Computed values

At the r2SCAN level, BiMnO₃ [R3c, rhombohedral] shows a theoretical bandgap energy of 0.0 eV. In the lab, BiMnO3 (monoclinic distorted perovskite, C2/c) shows a band gap of 0.9 eV (powder, soft X-ray emission and absorption).
At the r2SCAN level, Bi(BF₄)F₂ [P4̄2m, tetragonal] shows a density of 4.34 g cm⁻³ and a cohesive energy of 4.50 eV per atom.
According to r2SCAN+U, Mg4Ni2GeO8 [I4/mmm] has a maximum altermagnetic splitting ΔE_max of 0.58 eV, an average altermagnetic (AM) splitting of opposite-spin bands of 0.063 eV and an energy of the lowest non-altermagnetic order relative to the lowest altermagnetic order of 29.3 meV per magnetic atom.
According to r2SCAN, BaAu₆As₂ [P4/mmm, tetragonal] has a density of 12.92 g cm⁻³, a signed distance to the hull of all other phases (positive above) of 65 meV atom⁻¹, a cohesive energy of 3.46 eV per atom and an electronic density of states at the Fermi level N(EF) of 0.31 per eV per atom.